HSE06 predicts that CuBSe2 (space group I-42d) (lattice fixed to that of CuBS2) has a calculated band gap of 1.9 eV.
r2SCAN predicts that intermetallic Mg3IrNi2In3 (space group P-62m) has a calculated band gap of 0.0 eV.
HSE06 predicts that ordered Si3Mo0.5W0.5Co2 (space group I4/mmm) has a calculated band gap of 0.0 eV.
HISS predicts that intermetallic RhPt2Zn3 (space group P4/mmm) has a calculated band gap of 0.0 eV.
r2SCAN predicts that SrAl2HfO6 (strontium aluminum hafnium oxide) (space group R3) has a calculated band gap of 5.3 eV.
HSE06 gives Sn2PbGeSe8 (space group P2/m) a calculated band gap of 0.0 eV.
r2SCAN predicts that Zr2VAl3 (space group R-3m) has a calculated band gap of 0.0 eV.
HSE12s predicts that Pb2SnS3 (space group Immm) has a calculated band gap of 0.3 eV.
HSE06 predicts that SrCd2As2O8 (space group R-3) has a calculated band gap of 3.8 eV.
HSE06 gives Ba2MgS2Br2 (space group I4/mmm) (-1% biaxial strain in the (100) plane) a calculated band gap of 3.4 eV.
HSE06 predicts that intermetallic Hg4LaCd (space group P4/mmm) has a calculated band gap of 0.0 eV.
HSE06 gives intermetallic MnNi5 (space group P-6m2) a calculated band gap of 0.0 eV.
HSE06 gives MgSnAsP (space group I212121) a calculated band gap of 1.7 eV.
HSE06 predicts that Na2ZnO2 (sodium zinc oxide) (space group R-3m) has a calculated band gap of 0.7 eV.
HSE06 gives zinc(II) selenide (ZnSe) (space group P42/mnm) a calculated band gap of 2.6 eV. Experiment gives ZnSe (F-43m) a band gap of 2.82 eV.
HSE06 gives Au2ZnCl4 (space group I-42m) a calculated band gap of 2.4 eV.
r2SCAN0 predicts that CuGa3Sb2Se2 (space group P-4m2) has a calculated band gap of 1.2 eV.
r2SCAN gives intermetallic Mg2Sc2Cu3Zn (space group P-4m2) (lattice fixed to that of Mg2Sc2Au3Zn) a calculated band gap of 0.0 eV.
N12 gives RhTeS2 (space group C2/m) (+0.8% isotropic strain within the (001) plane) a calculated band gap of 0.0 eV.
HSE06 gives Heusler NbCo2Al ((001) biaxial strain, ε∥ = +1.6%, ε⊥ = 0) a calculated band gap of 0.0 eV.
HSEsol gives calcium peroxide (CaO2) (space group Cmcm) a calculated band gap of 4.4 eV.
HISS predicts that ordered In0.5Ga0.5As (space group Pmn21) has a calculated band gap of 1.0 eV. In experiments on In0.5Ga0.5As (alloy, F-43m), the band gap is 0.72 eV (polycrystal, 300 K, direct, n = 5e16 to 2.5e18 cm-3, photoconductivity).
r2SCAN+rVV10 predicts that sodium nickelate (NaNiO2) (space group P21/c) (strained +1.5% in shear between [100] and [010]) has a calculated band gap of 0.2 eV.
LDA (VWN) gives ordered Mg0.25Cd0.75S (space group P3m1) (-1.5% strain applied along the [0001] axis) a calculated band gap of 1.3 eV.
HSE12 gives intermetallic Pt5Au (space group P4/mmm) (+1.2% isotropic strain within the (001) plane) a calculated band gap of 0.0 eV.
DD-r2SCANH predicts that ordered Mg0.75Zn0.25O (space group Cmmm) (external pressure of 4 GPa) has a calculated band gap of 7.0 eV.
vdW-DF-C09 predicts that Cs2MgIBr3 (space group Immm) has a calculated band gap of 3.3 eV.
HSE06 gives InGaNAs (space group R3m) (-1% biaxial strain in the (0001) plane) a calculated band gap of 0.0 eV.
PBEsol+D3 gives Cu4S3O (space group I-42m) (at 5 GPa) a calculated band gap of 0.0 eV.
r2SCAN+D3(BJ)-ATM+SOC predicts that CsKGe2F6 (space group Pm) has a calculated band gap of 4.0 eV.
HISS gives intermetallic W2PtNi (space group Pmm2) a calculated band gap of 0.0 eV.
WC gives BeZnSeTe (space group R3m) a calculated band gap of 1.3 eV.